Simulation summary

## CaZn11 (I41/amd), (312) surface
r²SCAN results
surface energy γ: 1.14 J m⁻²

## monoclinic WLa2N3 (C2/m, #12), neutral nitrogen monovacancy
r²SCAN results
total magnetic moment change ΔM upon vacancy formation: 0.94 μ_B

## (102)-oriented tetragonal Al2CoMn surface (P4/mmm, #123)
RPBE results
nitrogen adsorption energy calculated with the RPBE functional: -0.66 eV

## CsGaS2-mC16 (C2/c)
r2SCAN+rVV10 results
electron effective mass m*: 0.81 m₀

## scheelite-type ZrGeO4, neutral oxygen monovacancy
r2SCAN with the RPA's correction results
O vacancy formation energy with RPA correction: 4.52 eV

## cryolite-type Na3CuF6 (P21/c)
r2SCAN+U+rVV10 results
formation energy from the elements: -2.51 eV/atom

## monoclinic SnCu2SeS2 (Cc, #9)
HSE results
calculated min. direct gap: 0.56 eV
calculated Eg (with SOC): 0.56 eV

## monoclinic CaGeO3 (C2/c, #15)
r²SCAN results
modulus of rigidity: 42 GPa
modulus of elasticity: 107 GPa
experimental value: CaGeO3 (perovskite, Pnma): shear modulus 109 GPa (isotropic aggregate)

## Sr3NiZn2 (Pnma)
r²SCAN results
remark: the magnetic order is undecided
largest site-resolved magnetic moment: 0.07 μ_B
volume magnetization μ0M: 0.02 T
magnitude of the spin polarization at the Fermi level: 2 %

## hexagonal Pt3Nb5O (P63/mcm, #193)
r²SCAN results
volumetric mass density: 12.69 g/cm3
energy above the convex hull of competing phases: 26 meV atom⁻¹
cohesive energy per atom: 6.75 eV/atom
electronic density of states at the Fermi level N(EF): 0.74 per eV per atom

## triclinic Al8Ga7AgSb16 (P1, #1)
GGA-PBEsol results
cell volume per atom: 28.9 Å³/atom

## rhombohedral NiV12 (R-3m, #166)
revTPSS results
formation energy from the elements: 0.07 eV/atom

## (001)-oriented monoclinic In5P3Te3 surface (Cm, #8)
r2SCAN+rVV10 results
surface energy γ: 0.64 J m⁻²

## tetragonal Tl3Sr5 (I4/mcm, #140)
GGA-PBEsol results
cell volume per atom: 37.8 Å³/atom

## Sc2Se3 (Fddd), (010) surface
r²SCAN results
surface energy γ: 0.47 J m⁻²

## tetragonal CoBa2F6 (I4/mmm, #139)
r²SCAN results
cell volume per atom: 15.0 Å³/atom

## triclinic PbCs2O2 (P-1, #2)
r2SCAN+rVV10 results
B0: 22 GPa

## TiO2(H)
the study of doping limits (r2SCAN, against HSE06's band edges) results
VBM-referenced Fermi energy at the hole-doping limit: 1.81 eV
n-type pinning energy below the CBM: 0.52 eV

## monoclinic Nd5Te7 (C2/m, #12)
r²SCAN results
remark: 4f moments left out
net spin moment: 0.00 Bohr magnetons per atom

## Ag7AsS6 (P213)
r²SCAN results
formation energy from the elements: -0.15 eV/atom
experimental value: formation enthalpy -201 kJ/mol (by electromotive force measurements)

## ThNiSn (F-43m), (100) surface, no spin
r²SCAN results
remark: may be polar
surface energy γ: 1.32 J m⁻²

## orthorhombic Mn8Si2B3 (Pmmn, #59)
r²SCAN results
remark: the magnetic order is undecided
net spin moment: 0.00 Bohr magnetons per atom

## trigonal Pr2KTe3 (P-3m1, #164)
r2SCAN+rVV10 results
formation energy from the elements: -1.68 eV/atom

## tetragonal Al4C2SeS (I-4, #82), antimony on the selenium site
the study of a defect (r2SCAN, along one configuration coordinate) results
FWHM of the defect emission band at room temperature: 0.33 eV
defect Huang-Rhys factor S: 4.7